DFT results

[PBEsol, for one domain at 0 K] CeZr2O6 (Pca21): size of the longitudinal piezoelectric coefficient d along c = 1.1 pC/N
[r²SCAN] Na3AlF6 (R-3): calculated least direct gap = 7.85 eV
[r2SCAN+rVV10] K2AuAs (Cmcm): volume = 29 Å³ per atom
[GGA-PBEsol] Be3Pd2Y (Pmmm, no. 47): magnetic moment = 0.0 μB per atom
[Boltzmann equation in PET-MAD, on a structure that the potential relaxed and DFT didn't] La2O2S (P63/mmc), temperature: 300: mean lattice thermal conductivity at 300 K by the Boltzmann equation in a learned potential = 8.19 W/(m K), lattice thermal conductivity in its best direction at 300 K by the Boltzmann equation in a learned potential = 9.01 W/(m K), lattice thermal conductivity in its worst direction at 300 K by the Boltzmann equation in a learned potential = 6.54 W/(m K), ratio of the best direction's lattice thermal conductivity to the worst's at 300 K by the Boltzmann equation in a learned potential = 1.38, mean lattice thermal conductivity with one isotope of each element at 300 K by the Boltzmann equation in a learned potential = 8.21 W/(m K), mean width of the phonons, as a share of their frequency, at 300 K by the Boltzmann equation in a learned potential = 1.7 %; vs measured: La2O2S (hexagonal, P-3m1): thermal conductivity 0.05 W/(cm K), or 5 W/(m K) (single crystal)
[r²SCAN] Ti2CaBaO6 (Amm2, no. 38): calculated least direct gap = 3.25 eV
[full matrix elements in PBEsol, on HSE06's bands] WB2Se3S (P3m1, no. 156), carriers: holes: hole mobility from full matrix elements = 820 cm²/(V s)
[HSE] VZnNaO4 (I-4, no. 82): calculated least direct gap = 5.11 eV
[HSE] Bi2CsClF6 (Pnnm, no. 58): calculated least direct gap = 5.68 eV
[r2SCAN+D4, averaged at 300 K] Ga4GeSiS4 (P3m1): mean hole mass = 0.41 mₑ
[r²SCAN] AlGaRu (I4mm, no. 107): magnetic moment = 0.0 μB per atom
[r²SCAN] TcMoZr2 (Fm-3m, no. 225): magnetic moment = 0.0 μB per atom
[r2SCAN, of the electrons alone, at long wavelengths] potassium iodate (KIO3) (R3c, no. 161): refractive index = 1.815, birefringence = 0.138; vs measured: KIO3 (monoclinic): refractive index 1.832 (single crystal, at 589 nm, greatest principal value)
[r²SCAN] InAc3N (Pm-3m, no. 221): phonon-limited resistivity at 300 K = 40 μΩ cm
[r²SCAN] CuAl4As3Se2 (I-4m2): density = 4.11 g/cm³, energy above competing phases = 8 meV/atom, cohesive energy = 3.86 eV/atom
[r²SCAN] Ba3Sr2CaO6 (Pmm2): static dielectric constant = 32
[Boltzmann equation in r2SCAN] PdBeS2 (P-4m2, no. 115): mean lattice thermal conductivity in r2SCAN at 300 K = 34.5 W/(m K)
[PBEsol, quasi-harmonic to first order] Fe3Mn2B4 (Immm, no. 71): mean linear thermal expansion at 300 K by PBEsol = 6.2 10⁻⁶/K, mean linear thermal expansion from 300 to 1000 K by PBEsol = 7.8 10⁻⁶/K, mean Grüneisen parameter at 300 K by PBEsol = 1.23, thermal pressure coefficient at 300 K by PBEsol = 4.45 MPa/K
[r²SCAN] rhodium ditelluride (RhTe2) (Fm-3m, no. 225): volume = 24 Å³ per atom; vs measured: RhTe2 (Pa-3): volume 22.27 Å³/atom (diffraction)
[r²SCAN] NiGeSi2P4 (I-42m, no. 121): density = 3.63 g/cm³, cohesive energy = 4.17 eV/atom
[rev-vdW-DF2] SnICl (Pnma): calculated least direct gap = 2.39 eV
[HSE] lithium zinc thiophosphate (LiZnPS4) (I-4, no. 82): calculated band gap = 3.7 eV; vs measured: optical gap 3.38 eV (at an unstated temperature)
[r²SCAN] AlGaB (P-3m1, no. 164): density = 4.69 g/cm³, energy above competing phases = 85 meV/atom, cohesive energy = 4.15 eV/atom, states at Fermi level = 0.22 per eV per atom
[r2SCAN+rVV10] CaC2-type barium dioxide: calculated least direct gap = 2.63 eV